First-principles data

PET-OMAD-S (machine-learned potential) gives W$_{2}$ZrSi$_{2}$ (P4/mbm) (remark: without LO-TO splitting) a highest-frequency Γ mode without LO–TO splitting of 449 cm-1.
MACE-MPA-0 (machine-learned potential) predicts that Ru$_{4}$Ca$_{2}$Sr$_{2}$SiGe$_{3}$ (I4mm) (remark: without LO-TO splitting) has a highest-frequency Γ mode without LO–TO splitting of 332 cm-1.
DFT (r2SCAN) predicts that V$_{2}$WNbGe$_{2}$ (P4mm) (remark: without LO-TO splitting) has a highest-frequency Γ mode without LO–TO splitting of 330 cm-1.
DFT (r2SCAN) predicts that In$_{4}$S$_{4}$TeSe (Imm2) (remark: without LO-TO splitting) has a highest-frequency Γ mode without LO–TO splitting of 346 cm-1.
DFT (PBEsol) predicts that Al$_{3}$InAs$_{2}$Sb$_{2}$ (R3m) (+3% biaxial strain in the (0001) plane, other dimensions held) (remark: without LO-TO splitting) has a highest-frequency Γ mode without LO–TO splitting of 342 cm-1.
DFT (PBEsol) predicts that ordered Al$_{0.4}$Ga$_{0.6}$N (Imm2) (remark: without LO-TO splitting) has a highest-frequency Γ mode without LO–TO splitting of 743 cm-1.
DFT-LDA gives HfS$_{2}$ (R-3m) (remark: without LO-TO splitting) a highest-frequency Γ mode without LO–TO splitting of 333 cm-1. In the lab, HfS2 (P-3m1) shows a highest zone-centre phonon of 336 cm⁻¹ (single crystal, Raman scattering).
DFT (r2SCAN) gives In5GaP5As (P3m1) (+2% biaxial strain in the (11-20) plane, other dimensions held) (remark: without LO-TO splitting) a highest-frequency Γ mode without LO–TO splitting of 343 cm-1.
DFT (PBEsol) predicts that WHg$_{3}$N$_{4}$ (I-42m) (remark: without LO-TO splitting) has a highest-frequency Γ mode without LO–TO splitting of 844 cm-1.
DFT (r2SCAN) gives spinel Al$_{2}$CdO$_{4}$ (remark: without LO-TO splitting) a highest-frequency Γ mode without LO–TO splitting of 791 cm-1.
MACE-MPA-0 (machine-learned potential) gives Al$_{2}$W$_{3}$TaTi$_{4}$ (P4mm) (remark: without LO-TO splitting) a highest-frequency Γ mode without LO–TO splitting of 264 cm-1.
DFT (r2SCAN) predicts that ordered Ge$_{0.4}$Sn$_{0.6}$ (Imma) (remark: without LO-TO splitting) has a highest-frequency Γ mode without LO–TO splitting of 234 cm-1.
CHGNet 0.3.0 (machine-learned potential) predicts that Si3C (P-3m1) (+1% uniaxial strain along [11-20]) (remark: doubtful: it relaxed to a cell whose proportions differ from the given one's by over 8%; without LO-TO splitting) has a highest-frequency Γ mode without LO–TO splitting of 678 cm-1.
DFT (r2SCAN) predicts that rutile SnO$_{2}$ (P4$_{2}$/mnm) (+1.6% uniaxial strain along [110]) (remark: without LO-TO splitting) has a highest-frequency Γ mode without LO–TO splitting of 750 cm-1. Measurements on unstrained SnO2 (rutile (cassiterite), P42/mnm) find a highest zone-centre phonon of 773 cm⁻¹ (Raman).
HSE06+D3(BJ) predicts that Sn$_{3}$ZrTe$_{8}$ (R-3m) (remark: without LO-TO splitting) has a highest-frequency Γ mode without LO–TO splitting of 211 cm-1.
DFT (r2SCAN) predicts that SnPb$_{3}$MgS$_{5}$ (R3m) (remark: without LO-TO splitting) has a highest-frequency Γ mode without LO–TO splitting of 283 cm-1.
hybrid DFT (HSE06) gives Ga$_{2}$Cu$_{2}$Y (I4/mmm) (remark: without LO-TO splitting) a highest-frequency Γ mode without LO–TO splitting of 233 cm-1.
DFT (PBEsol) predicts that NaBC (P6$_{3}$/mmc) (remark: without LO-TO splitting) has a highest-frequency Γ mode without LO–TO splitting of 1067 cm-1.
DFT (r2SCAN) predicts that Al$_{2}$Rh$_{3}$Fe (P4/mmm) (+3% uniaxial strain along [100], other dimensions held) (remark: without LO-TO splitting) has a highest-frequency Γ mode without LO–TO splitting of 357 cm-1.
PET-OMAD-S (machine-learned potential) gives Ge$_{3}$SeTe$_{2}$ (Immm) (remark: without LO-TO splitting) a highest-frequency Γ mode without LO–TO splitting of 147 cm-1.
PET-OMat-S (machine-learned potential) gives ordered TiIn$_{0.5}$Al$_{0.5}$ (P4/mmm) (remark: without LO-TO splitting) a highest-frequency Γ mode without LO–TO splitting of 307 cm-1.
hybrid DFT (HSE06) gives AlNaS$_{2}$ (R-3m) (remark: without LO-TO splitting) a highest-frequency Γ mode without LO–TO splitting of 447 cm-1.
DFT (r2SCAN) gives BaPBiO$_{6}$ (P312) (on the lattice of BaVBiO6) (remark: without LO-TO splitting) a highest-frequency Γ mode without LO–TO splitting of 686 cm-1.
SevenNet-0 (machine-learned potential) gives InSb (Cmcm) (+1.2% biaxial strain in the (010) plane) (remark: doubtful; without LO-TO splitting) a highest-frequency Γ mode without LO–TO splitting of 129 cm-1. Measurements on unstrained InSb (zincblende, F-43m) find a highest zone-centre phonon of 179.6 cm⁻¹ (300 K, polarized micro-Raman).
PET-MAD-S 1.6 (machine-learned potential) gives CsRbV2As4 (F-43m) (remark: without LO-TO splitting) a highest-frequency Γ mode without LO–TO splitting of 369 cm-1.
rVV10 gives ZrTe$_{2}$S$_{6}$ (C2/m) (-1% biaxial strain in the (001) plane) (remark: without LO-TO splitting) a highest-frequency Γ mode without LO–TO splitting of 298 cm-1.
hybrid DFT (HSE06) gives TlNaRb$_{2}$I$_{4}$ (P2/m) (remark: without LO-TO splitting) a highest-frequency Γ mode without LO–TO splitting of 104 cm-1.
hybrid DFT (HSE06) predicts that MgCd3SeTe3 (P3m1) (+1.5% uniaxial strain along [11-20], other dimensions held) (remark: without LO-TO splitting) has a highest-frequency Γ mode without LO–TO splitting of 258 cm-1.
DFT (PBEsol) gives Pd5Sn7 (I4mm) (remark: without LO-TO splitting) a highest-frequency Γ mode without LO–TO splitting of 202 cm-1.
DFT (r2SCAN) predicts that Zn$_{2}$OSe (I-42d) (remark: without LO-TO splitting) has a highest-frequency Γ mode without LO–TO splitting of 457 cm-1.
r²SCAN+rVV10 gives ZrPtSe$_{3}$Te (P3m1) (on the lattice of HfZrSe3Te) (remark: without LO-TO splitting) a highest-frequency Γ mode without LO–TO splitting of 251 cm-1.
rVV10 predicts that I (P2/c) (+2% biaxial strain in the (001) plane, other dimensions held) (remark: without LO-TO splitting) has a highest-frequency Γ mode without LO–TO splitting of 136 cm-1. When unstrained I (Cmce) is measured, the highest zone-centre phonon is 189.7 cm⁻¹ (Raman spectroscopy).